HfZrSnS6 [R3], sheet, 3 layers | HSE12 | calculated smallest direct gap 2.252 eV
(100) Ba2YO3F surface [P4/nmm, no. 129], 4.3 Å slab | DFT-r2SCAN | calculated smallest direct gap 3.196 eV
Cs2KI3, (11-20)-oriented film, slab thickness ca. 10 Å, Miller indices {110} in the underlying cubic lattice, Na substitution at the outermost Cs positions | DFT-PBEsol | calculated smallest direct gap 2.975 eV
Ga2AlP3 [Cc, no. 9] | TASK | calculated smallest direct gap 2.848 eV
Na2H6PtO6 [P-3, no. 147], isolated sheet, 1-layer | HSE06+D3 | calculated smallest direct gap 5.061 eV
(110) zircon ScVO4 surface, 12.0 Å slab | DFT-HSE06 | calculated smallest direct gap 4.088 eV [measured: bulk ScVO4 (I41/amd): optical gap 3.49 eV (77 K, lowest band of the luminescence excitation spectrum)]
CdHgO2 [R-3m], (11-20) surface, 5.2 Å film | DFT-HSE06 | calculated smallest direct gap 2.410 eV
(110) In3P2Sb surface [Cmc21, no. 36], 8.4 Å slab | HISS+SOC | calculated smallest direct gap 2.073 eV
(10-10) PbCdSe2 surface [P63mc, no. 186], 7.3 Å slab | DFT-r2SCAN | calculated smallest direct gap 1.822 eV
CdHg4Te5 [Imm2, no. 44] | DFT-HSE06 | calculated smallest direct gap 0.171 eV [measured: CdHg4Te5 (alloy, F-43m): band gap 0.15 eV (295 K, standard empirical value)]
In3Al2AsSb4 [I-4m2, no. 119] | DFT-HSE06 | calculated smallest direct gap 0.711 eV
(001) SiGe surface [C2/m, no. 12], hydrogen-terminated film, 6.7 Å thick | DFT-PBEsol (remark: doubtful: the cell's symmetry or starting geometry may have kept it from a lower structure) | calculated smallest direct gap 1.649 eV